Computed values

With GGA-PBE, we obtain for ZrTi$_2$N$_3$ (No. 71) an E$_{form}$ of -1.7 eV atom⁻¹.
Calculations on tetragonal strontium hafnate (No. 140) with WC (remark: doubtful: it includes the strain energy of another functional's geometry) yield an E$_{form}$ of -3.5 eV atom⁻¹. Measurements on SrHfO3 (Pnma) find a formation enthalpy of -1784 kJ/mol, or -3.697 eV/atom (298 K, Kubaschewski's thermochemical tables).
With PBE+D3, we obtain for MgHg$_4$S$_5$ (No. 119) (remark: doubtful: it includes the strain energy of another functional's geometry) an E$_{form}$ of -0.6 eV atom⁻¹.
Calculations on Th2S3-type titanium sesquioxide with AM05 (remark: doubtful: it includes the strain energy of another functional's geometry) yield an E$_{form}$ of -3.0 eV atom⁻¹. Measurements on Ti2O3 (R-3c) find a formation enthalpy of -1520 kJ/mol (298 K).
With r²SCAN, we obtain for In$_2$CTe (No. 160) (remark: doubtful: it includes the strain energy of another functional's geometry) an E$_{form}$ of 0.4 eV atom⁻¹.
Calculations on Al$_4$GeO$_8$ (No. 12) with SevenNet-l3i5 (machine-learned potential) yield an E$_{form}$ of -2.7 eV atom⁻¹.
Calculations on CuSe2 (Pnnm) with PET-OMAD-S (machine-learned potential) yield an E$_{form}$ of -0.1 eV atom⁻¹. In the lab, CuSe2 (Pnnm) shows a formation enthalpy of -0.149 eV per atom (at 298 K, by calorimetry).
With r²SCAN, we obtain for Pb$_3$Zr$_2$TiO$_9$ (No. 8) (remark: doubtful: it includes the strain energy of another functional's geometry) an E$_{form}$ of -2.6 eV atom⁻¹.
With GGA-PBE, we obtain for a 2D sheet of TiPI (No. 156) (1L) (remark: doubtful: it includes the strain energy of another functional's geometry) an E$_{form}$ of -0.7 eV atom⁻¹.
With GGA-PBE, we obtain for Ta$_2$WMo$_2$ (No. 8) an E$_{form}$ of -0.1 eV atom⁻¹.
Calculations on WSSe (No. 6) with PBE+D3(BJ) yield an E$_{form}$ of -0.7 eV atom⁻¹.
Calculations on ZnCd$_7$S$_4$Se$_3$Te (No. 6) with GGA-PBE yield an E$_{form}$ of -0.6 eV atom⁻¹.
With GGA-PBEsol, we obtain for B2 MgAu (Pm-3m) an E$_{form}$ of -0.6 eV atom⁻¹.
With GGA-PBE, we obtain for delafossite copper indium oxide (No. 166) an E$_{form}$ of -1.1 eV atom⁻¹.
Calculations on AlScO$_3$ (No. 12) with MACE-MPA-0 (machine-learned potential) yield an E$_{form}$ of -3.4 eV atom⁻¹.
Calculations on CsRbZrF$_6$ (No. 164) with r²SCAN yield an E$_{form}$ of -3.7 eV atom⁻¹.